Sc2TaAsO8 (Cmmm)
functional: HSE06
remark: without LO-TO splitting
ω_max(Γ): 849 cm-1

B2 CsI, pressurized to 1 GPa
functional: r2SCAN
remark: without LO-TO splitting
ω_max(Γ): 69 cm-1
expt.: CsI (Pm-3m) at ambient pressure: highest zone-centre phonon 63.71 cm⁻¹ (measured phonon dispersion)

InCu (P63/mmc)
functional: r2SCAN
remark: without LO-TO splitting
ω_max(Γ): 245 cm-1

CdHfN2 (I41/amd), at the lattice parameters of MgHfN2
functional: PET-OMat-S (machine-learned potential)
remark: without LO-TO splitting
ω_max(Γ): 602 cm-1

BeCd2ZnTe4 (R3m)
functional: r2SCAN
remark: without LO-TO splitting
ω_max(Γ): 463 cm-1

Na3TeO3F3 (R3), pressurized to 12 GPa
functional: PBEsol
remark: without LO-TO splitting
ω_max(Γ): 827 cm-1

InCdGaF6 (P312)
functional: PBEsol
remark: without LO-TO splitting
ω_max(Γ): 482 cm-1

NaCd2AlS4 (I-42m)
functional: r2SCAN
remark: without LO-TO splitting
ω_max(Γ): 442 cm-1

InAl4BSb6 (P3m1)
functional: SevenNet-0 (machine-learned potential)
remark: without LO-TO splitting
ω_max(Γ): 467 cm-1

Sc3In3Al2N8 (P2/m), -1% uniaxial strain along [010]
functional: r2SCAN
remark: without LO-TO splitting
ω_max(Γ): 681 cm-1

2H-WSe2, -3% uniaxial strain parallel to [11-20]
functional: r2SCAN+D3(BJ)
remark: without LO-TO splitting
ω_max(Γ): 314 cm-1
expt.: unstrained WSe2 (P63/mmc): highest zone-centre phonon 310 cm⁻¹ (resonant Raman scattering)

MgPbAsP (I212121)
functional: PBEsol
remark: without LO-TO splitting
ω_max(Γ): 336 cm-1

MgHgZn2S4 (P3m1)
functional: MACE-MPA-0+D3(BJ) (machine-learned potential)
remark: without LO-TO splitting
ω_max(Γ): 357 cm-1

CdHgSTe (Pmm2)
functional: PET-MAD-S 1.6 (machine-learned potential)
remark: without LO-TO splitting
ω_max(Γ): 252 cm-1

Ag3SbO4 (P-43n), +2% uniaxial strain parallel to [110]
functional: PBEsol
remark: without LO-TO splitting
ω_max(Γ): 630 cm-1

Ge3Ga3Sb3SeS2 (P31m)
functional: rVV10
remark: without LO-TO splitting
ω_max(Γ): 268 cm-1

AlBAsSb (Pmm2)
functional: r2SCAN
remark: without LO-TO splitting
ω_max(Γ): 566 cm-1

In2Si2S3O3 (P1)
functional: HSE06
remark: without LO-TO splitting
ω_max(Γ): 886 cm-1

HfSn2S5Se (Cm), -1.5% uniaxial strain parallel to [001]
functional: PET-MAD-S 1.6+D3(BJ) (machine-learned potential)
remark: without LO-TO splitting
ω_max(Γ): 339 cm-1

ZrTa2C (Cmmm), (001) in-plane biaxial strain of +2%, no out-of-plane cell relaxation
functional: PBEsol
remark: without LO-TO splitting
ω_max(Γ): 735 cm-1

TaRh2B4 (Immm), under uniaxial strain of +1.5% in the [001] direction, other dimensions fixed
functional: SevenNet-0 (machine-learned potential)
remark: doubtful: it relaxed to a cell whose proportions differ from the given one's by over 8%; without LO-TO splitting
ω_max(Γ): 586 cm-1

Rb2KTlI4 (P2/m)
functional: PBEsol
remark: without LO-TO splitting
ω_max(Γ): 109 cm-1

YAsTe (P4/nmm), pressurized to 4.5 GPa
functional: vdW-DF2
remark: without LO-TO splitting
ω_max(Γ): 180 cm-1

MgCd2HgSe4 (P3m1)
functional: PET-MAD-S 1.6+D3(BJ) (machine-learned potential)
remark: without LO-TO splitting
ω_max(Γ): 301 cm-1

Hf2PdIn (P4/mmm)
functional: PET-OMat-S (machine-learned potential)
remark: without LO-TO splitting
ω_max(Γ): 148 cm-1

MgTiZnGa (Pmmm)
functional: PBEsol
remark: without LO-TO splitting
ω_max(Γ): 324 cm-1

H3SBr (R3m), +1.5% uniaxial strain parallel to [1-100]
functional: optB88-vdW
remark: without LO-TO splitting
ω_max(Γ): 2175 cm-1

HfTeH2 (R-3m), at the lattice parameters of HfSeH2
functional: PET-OMAD-S+D3(BJ) (machine-learned potential)
remark: without LO-TO splitting
ω_max(Γ): 1420 cm-1

CaScCu2Ge2 (P-3m1)
functional: HSE12
remark: without LO-TO splitting
ω_max(Γ): 249 cm-1

CaAl2O4 (P21/m), (001) in-plane biaxial strain of +1.6%, no out-of-plane cell relaxation
functional: HSE06
remark: without LO-TO splitting
ω_max(Γ): 707 cm-1

GaAl3As3Sb (Cm), under biaxial strain of -1.5% in the (100) plane
functional: SevenNet-l3i5 (machine-learned potential)
remark: without LO-TO splitting
ω_max(Γ): 339 cm-1

CaAu2AgZn2 (P-3m1), under biaxial strain of -1% in the (0001) plane
functional: r2SCAN
remark: without LO-TO splitting
ω_max(Γ): 187 cm-1